DFT results

Ga2STe2 in Imm2, no. 44, at 2 GPa by r²SCAN → volume 27.4 Å³ per atom
Mg4PdAg in P4/mmm, no. 123 by r2SCAN+SOC → volume 18.5 Å³ per atom
HfPtAg2 in I4/mmm by MACE-MPA-0 (machine-learned potential) → volume 17.4 Å³ per atom
Zn2SiO4 in P-3m1, no. 164 by rigid-ion Morse (force field) → volume 10.4 Å³ per atom [experiment: Zn2SiO4 (R-3): volume = 12.46 Å³/atom (diffraction)]